DFT results

crystal  symmetry  system  functional  remark  result  measured
CdHgSe2  P4/mmm  -  PBEsol  -  density of states N(E) averaged over approximately EF ± 0.2 eV 0.344 states/eV per atom; Fermi-surface average of vF 6.163 10⁵ m/s  -
trigonal ZrSnSSe3  P3m1  -  GW (G₀W₀@PBE)  doubtful: the step to a band edge, which was taken from another method's bands, may not hold here  calculated VBM–CBM gap 0.95 eV  -
tetragonal Tl2Te5  I4/m  -  RPBE  -  formation energy from the elements -0.07 eV atom⁻¹  -
spinel V3O4  -  +2.4% biaxial strain parallel to (001)  PBEsol  -  ρ_calc 4.864 g/cc; mean distance to the closest neighbouring atom 1.957 Å; largest V–ligand distance in the first coordination shell 2.044 Å; out-of-plane strain ε⊥ for the (001) orientation -1.292 %  -
monoclinic Si2GeSn  Cm  sheared by +5.4% between the [010] and [100] axes  PBEsol  -  density of states N(E) averaged over approximately EF ± 0.4 eV 0.128 states/eV per atom; ΔE vs. the undeformed cell 7.158 meV per atom; σ_shear 1.808 GPa  -
Y2Sc3InN6  C2/m  -  r2SCAN  -  calculated minimum vertical band gap 1.768 eV  -
PbBi  Pm-3m  -  SevenNet-0 (machine-learned potential)  -  atomic volume 32.0 A^3/atom  -
tetragonal LiLaZn4Ge4  P4mm  -  PBEsol  -  cell length a 4.229 Å; c-axis lattice parameter 10.50 Å; ρ_calc 6.169 g/cc; mean distance to the closest neighbouring atom 2.604 Å  -
tetragonal In2Fe2CSe  P4mm  -  PBE  doubtful: it includes the strain energy of another functional's geometry  formation energy from the elements 0.11 eV atom⁻¹  -
rhombohedral Mn2FeTe3  R-3c  at 4 GPa  PBEsol  -  magnetization M 0.89 μ_B/atom  -
half-Heusler lanthanum platinum bismuthide  -  -  LAK  -  formation energy from the elements -1.14 eV atom⁻¹  -
hexagonal AlB7Sb8  P-6m2  -  PBE+D3(BJ)  -  density of states N(E) averaged over approximately EF ± 0.4 eV 0.318 states/eV per atom  -
tetragonal BaZrIn6  P4/mmm  -1% axial strain in the [001] direction  LDA  -  density of states N(E) averaged over approximately EF ± 0.2 eV 0.503 states/eV per atom  -
trigonal Cd3SeTe2  P3m1  uniaxial [1-100] strain of +1%, laterally clamped  PBE0@PBE  -  calculated minimum vertical band gap 1.566 eV  -
CuCl  I41/amd  +2.4% uniaxial strain along [100]  PBEsol  -  ΔE vs. the undeformed cell 0.424 meV per atom; σ_uniaxial (tensile > 0) 0.408 GPa  -
HfZr3O8  Pmmm  at 3 GPa  WC  doubtful  directionally averaged hole effective mass (harmonic mean) 0.703 m₀  -
Pb4S3Se  Imma  -  SevenNet-0 (machine-learned potential)  -  formation energy from the elements -0.55 eV atom⁻¹  -
monoclinic LuScTaNbO8  P2  -  HSE06  -  calculated minimum vertical band gap 5.313 eV  -
monoclinic zinc metaphosphate  Cc  +1% biaxial strain parallel to (001)  PET-OMAD-S+D3(BJ) (machine-learned potential)  -  ΔE vs. the undeformed cell 0.673 meV per atom; avg. in-plane stress (+ = tension) 0.850 GPa  -
tetragonal silicon(IV) sulfide  -  cell parameters taken from GeS2  LDA  without LO-TO splitting  highest phonon wavenumber at q = 0 (without LO–TO splitting) 523 cm-1  unstrained SiS2 (bulk chain structure of edge-sharing tetrahedra, Ibam): highest zone-centre phonon 630 cm⁻¹ (Raman)
zinc telluride  -  at 1 GPa  GW (G₀W₀@PBE)  -  calculated minimum vertical band gap 1.873 eV  ZnTe (F-43m) at ambient pressure: band gap 2.26 eV
rhombohedral Ba2CuO2Cl  R-3m  -  PBEsol  -  cell length a 4.232 Å; c-axis lattice parameter 28.12 Å; ρ_calc 4.633 g/cc; mean distance to the closest neighbouring atom 2.290 Å; minimum first-shell distance around Cl 3.287 Å; largest Cl–ligand distance in the first coordination shell 3.287 Å  a = 4.264, c = 28.57 Å (diffraction)
trigonal molybdenum sulfoselenide  P-3m1  -1% axial strain in the [11-20] direction  HSE06@PBE  -  calculated minimum vertical band gap 1.233 eV  -
orthorhombic Ru3Ni  Pmmm  at 5 GPa  rev-vdW-DF2  -  atomic volume 12.9 A^3/atom  -